Calculations on ZrNb3O8 (space group C222) with MACE-MPA-0 (machine-learned potential) (remark: without LO-TO splitting) yield a highest zone-center phonon of 571 cm-1. With PET-MAD-S 1.6 (machine-learned potential), we obtain for B19 TiPd (space group Pmma) (+1.5% uniaxial strain parallel to [010]) (remark: without LO-TO splitting) a highest zone-center phonon of 242 cm-1. Experiment gives Sb (R-3m) a highest zone-centre phonon of 150.8 cm⁻¹ (single crystal, 290 K, femtosecond pump-probe reflectivity). Calculations on rhombohedral Sb (space group R-3m) with PET-MAD-S 1.6 (machine-learned potential) (remark: without LO-TO splitting) yield a highest zone-center phonon of 160 cm-1. Experimentally, unstrained BN (hexagonal, P63/mmc) has a highest zone-centre phonon of 1370 cm⁻¹ (Lorentz oscillator parameters from literature infrared data). With GFN1-xTB (tight binding), we obtain for hexagonal BN (space group P6̄m2) ([11̄00], [0001] shear strain component = +2.25%) (remark: doubtful: differences from other cells or methods may come from unequal k-meshes, smearings or other settings; without LO-TO splitting) a highest zone-center phonon of 1255 cm-1. Calculations on cubic RuSi₂ (space group Fm3̄m) with DFT (PBE) (remark: without LO-TO splitting) yield a highest zone-center phonon of 250 cm-1. With DFT-LDA, we obtain for a sheet of SnO (+0.5% biaxial strain in its plane) (remark: without LO-TO splitting) a highest zone-center phonon of 592 cm-1. Experimentally, TiO2 (anatase, I41/amd) at ambient pressure has a highest zone-centre phonon of 639 cm⁻¹ (powder, Raman). Calculations on anatase TiO₂ (P = 3 GPa) with DFT (PBEsol) (remark: without LO-TO splitting) yield a highest zone-center phonon of 632 cm-1. Calculations on tetragonal Sr₂AgInO₄ (space group P4/mmm) (at the lattice parameters of Ba₂AgInO₄) with DFT (PBE) (remark: without LO-TO splitting) yield a highest zone-center phonon of 637 cm-1. Calculations on trigonal WTaAl₁₀ (space group P312) with EAM (force field) (remark: without LO-TO splitting) yield a highest zone-center phonon of 285 cm-1. Calculations on rhombohedral LaLuAl₂O₆ (space group R32) with MACE-MPA-0 (machine-learned potential) (remark: without LO-TO splitting) yield a highest zone-center phonon of 739 cm-1. With PET-MAD-S 1.6+D3(BJ) (machine-learned potential), we obtain for trigonal InGaAlSb₃ (space group P3m1) (remark: without LO-TO splitting) a highest zone-center phonon of 319 cm-1. Calculations on GaBAs2 (space group R3m) with PBE+D3 (remark: without LO-TO splitting) yield a highest zone-center phonon of 633 cm-1. When In2S3 (beta, I41/amd) is measured, the highest zone-centre phonon is 368 cm⁻¹ (300 K, Raman). Calculations on rhombohedral In₂S₃ (space group R3̄m) with PBE+D3(BJ) (remark: without LO-TO splitting) yield a highest zone-center phonon of 288 cm-1. In experiments on Sn (alpha-Sn, diamond structure, Fd-3m), the highest zone-centre phonon is 197 cm⁻¹ (film, Raman spectroscopy). With PET-OMat-S (machine-learned potential), we obtain for α-Sn (space group Fd-3m) (+0.75% biaxial strain in the (001) plane) (remark: without LO-TO splitting) a highest zone-center phonon of 176 cm-1. With PET-OMAD-S (machine-learned potential), we obtain for tetragonal In₄AlPSb₄ (space group P4mm) (remark: without LO-TO splitting) a highest zone-center phonon of 260 cm-1. Calculations on orthorhombic IrNi₂Si₆ (space group Immm) with PET-OMat-S (machine-learned potential) (remark: without LO-TO splitting) yield a highest zone-center phonon of 385 cm-1. With PET-OMAD-S (machine-learned potential), we obtain for monoclinic TaNbSe₅ (space group Pm) (remark: without LO-TO splitting) a highest zone-center phonon of 306 cm-1. With DFT-LDA, we obtain for cubic NbRu₂Ag (space group Fm3̄m) (remark: without LO-TO splitting) a highest zone-center phonon of 217 cm-1. With MACE-MPA-0 (machine-learned potential), we obtain for monoclinic Ag₂PdSn (space group Pm) (remark: without LO-TO splitting) a highest zone-center phonon of 149 cm-1. With PET-OMat-S (machine-learned potential), we obtain for WRu3 (space group Pmmm) (remark: without LO-TO splitting) a highest zone-center phonon of 197 cm-1. Calculations on trigonal ZrHfMo₄N₆ (space group P3̄m1) with SevenNet-0 (machine-learned potential) (remark: without LO-TO splitting) yield a highest zone-center phonon of 662 cm-1. Calculations on cubic LiPtGa₂ (space group Fm3̄m) with DFT (PBEsol) (remark: without LO-TO splitting) yield a highest zone-center phonon of 350 cm-1. In the lab, unstrained BaTiO3 (tetragonal perovskite, P4mm) shows a highest zone-centre phonon of 520 cm⁻¹ (powder, 300 K, Raman spectroscopy). With rigid-ion Morse (force field), we obtain for cubic perovskite BaTiO₃ (-1.6% uniaxial strain parallel to [110]) (remark: without LO-TO splitting) a highest zone-center phonon of 662 cm-1. With DFT (PBEsol), we obtain for trigonal Sc₂InGaO₆ (space group P3̄m1) (biaxial ε_∥ = +2%, (0001) plane) (remark: without LO-TO splitting) a highest zone-center phonon of 628 cm-1.